Cr2Ti4O11 (P-1) by r²SCAN+U => K0 202 GPa
In4Mg3Pd4 (Immm) by DFT-r2SCAN => L* (CIELAB colour) 87, CIE a* 0.00, CIE b* 4, C* 4
C23H16 (P-1) by r²SCAN+rVV10 => conduction-band effective mass at 8° from [1−10] 1.6 m_0, conduction-band effective mass at 13° from [110] 5.9 m_0, electron m* at 12° relative to the a–b plane normal 14 m_0
BNi4Sc (P6/mmm) by DFT-r2SCAN => cell volume per atom 11.4 Å3/atom
Ag3Ga5In2 (C2/c) by DFT-r2SCAN => Ag 4d projected DOS at the Fermi level (states/eV per Ag atom) 0.063, In 5s projected DOS at the Fermi level (states/eV per In atom) 0.14, In 5p projected DOS at the Fermi level (states/eV per In atom) 0.27, Ga 4s projected DOS at the Fermi level (states/eV per Ga atom) 0.073, Ga 4p projected DOS at the Fermi level (states/eV per Ga atom) 0.33
CoIr2Rh (I-4m2) by DFT-r2SCAN => theoretical electronic band gap 0.00 eV
GdPt (Pnma) by DFT-r2SCAN => magnetisation μ0M 1.88 T, spin polarization ratio at the Fermi level 9 %; vs observed: saturation moment per atom = 3.35 μB (polycrystal, 4.2 K, spontaneous magnetization)
F12K3Zn4 (Im-3m) by DFT-r2SCAN => theoretical electronic band gap 0.00 eV
RbTlB2Cl8 (P-3) by r²SCAN+rVV10 => conduction-band effective mass parallel to the ab plane 1.4 m_0, conduction-band effective mass along c 1.4 m_0
CFeKO7P (P2_1) by r²SCAN+U shifted to the HSE06 gap => long-wavelength refractive index 1.86, high-frequency dielectric constant 3.47, n(589 nm) 2.02, Δn (long-wavelength limit) 0.502, birefringence at a wavelength of 589 nm 1.088, absorption threshold for vertical transitions at α = 1 μm⁻¹ 1.39 eV
Be2CuGaS4 (I-42m) by DFT-r2SCAN => shear elastic modulus 52.0 GPa, Young's modulus (Y) 131 GPa, Poisson's ratio ν 0.26, D_calc 3.53 g/cm^3, bulk modulus 92.3 GPa, universal anisotropy index A^U 0.54
bismuth oxyiodate (Pca2_1) by r²SCAN+rVV10 => number of electrons in occupied 6s states per Bi atom 1.8, occupied Bi 6s band centre relative to the VBM -7.89 eV, number of electrons in occupied 6p states per Bi atom 1.3, occupied Bi 6p band centre relative to the VBM -3.52 eV, number of electrons in occupied 5p states per I atom 2.2, occupied I 5p band centre relative to the VBM -5.41 eV